Co₂Fe₂GeSi [Pmn2₁] by DFT-PBEsol -> volume 11.0 Å³/atom
L21 Au₂GdIn by DFT-PBEsol -> volume 20.8 Å³/atom; vs expt.: volume 20.89 Å³/atom (diffraction)
Ag-Pd-Al compound AgPdAl₃ [P3m1] by PET-MAD-S 1.6 (machine-learned potential) -> volume 16.7 Å³/atom
AgCl₄ (silver chloride) [C2/m] by vdW-DF-cx -> volume 28.8 Å³/atom
Lu₄O₃STe₃ [C2] by MACE-MPA-0 (machine-learned potential) -> volume 21.0 Å³/atom
Au₃O₂ (gold oxide) [R3̄m] by DFT-r2SCAN -> volume 16.5 Å³/atom
KV2Br2Cl4 [C2] by SevenNet-0 (machine-learned potential) -> volume 29.1 Å³/atom
Br₃ClF₂SnTl₂ [Cm] by r2SCAN+rVV10 -> volume 26.4 Å³/atom
ZrMoSi (zirconium molybdenum silicide) [Fmmm] by DFT-r2SCAN -> volume 17.2 Å³/atom
Cd₆S₂SeTe₃ [Cm] by Stillinger-Weber (force field) -> volume 29.6 Å³/atom
Li-Mg-W-Pd compound LiMgWPd₉ [I4/mmm] by DFT-r2SCAN -> volume 14.9 Å³/atom
LaYC₄ (lanthanum yttrium carbide) [P4/nmm] by DFT-PBEsol -> volume 15.0 Å³/atom
wolframite-type GaO₄Ta by DFT-HSE06 -> volume 10.6 Å³/atom
Co8SiGe3 [Pm] by DFT-r2SCAN (remark: doubtful) -> volume 11.1 Å³/atom
A15 GaNb₃ [Pm3̄n] by PET-OMat-S (machine-learned potential) -> volume 17.5 Å³/atom; vs expt.: volume 17.21 Å³/atom (diffraction)
TiMoN₂ (titanium molybdenum nitride) [P3̄m1] by SevenNet-l3i5 (machine-learned potential) -> volume 10.1 Å³/atom
CsRb2Ag3AsP [R3m] by DFT-PBEsol -> volume 29.0 Å³/atom
CsAcCl₄ (cesium actinium chloride) [Fd3̄m] by DFT-r2SCAN -> volume 34.7 Å³/atom
Sc2Hf2Co3 [R-3m] by DFT-r2SCAN -> volume 16.8 Å³/atom
chalcopyrite AlCuS₂ by N12 -> volume 17.9 Å³/atom; vs expt.: volume 18.38 Å³/atom (diffraction)
Ni₂SeTe₂ [P1̄] by DFT-r2SCAN -> volume 20.6 Å³/atom
Hf₂PtSSe₄Te [Cm] by r2SCAN+D3(BJ) -> volume 24.1 Å³/atom
Ga3PAs2 [Cmc21] by DFT-r2SCAN -> volume 21.9 Å³/atom
ordered Si₀.₃₇₅Ge₀.₆₂₅O₂ [P1] by rigid-ion Morse (force field) -> volume 13.2 Å³/atom
MgCdCu2O4 [Cmmm] by DFT-PBEsol -> volume 10.1 Å³/atom
ordered Sr₁.₂₅Ca₀.₇₅Ni [P1] by DFT-PBEsol -> volume 31.6 Å³/atom
Pb2SiGeO6 [Fm-3m] by DFT-r2SCAN -> volume 10.8 Å³/atom
Cd₃S₂Se [Fdd2] by DFT-PBEsol -> volume 25.8 Å³/atom
Cs₃RbBi₄H₄ (cesium rubidium bismuth hydride) [P1] by DFT-PBEsol -> volume 34.2 Å³/atom
wurtzite CdO by DFT-r2SCAN -> volume 16.2 Å³/atom; vs expt.: CdO (Fm-3m): volume 12.94 Å³/atom (diffraction)
Co-Rh-Pt-Ni compound Co₂Rh₃PtNi₂ [Cm] by DFT-r2SCAN -> volume 12.7 Å³/atom
BiLa₂N [P4/nmm] by DFT-PBEsol -> volume 26.7 Å³/atom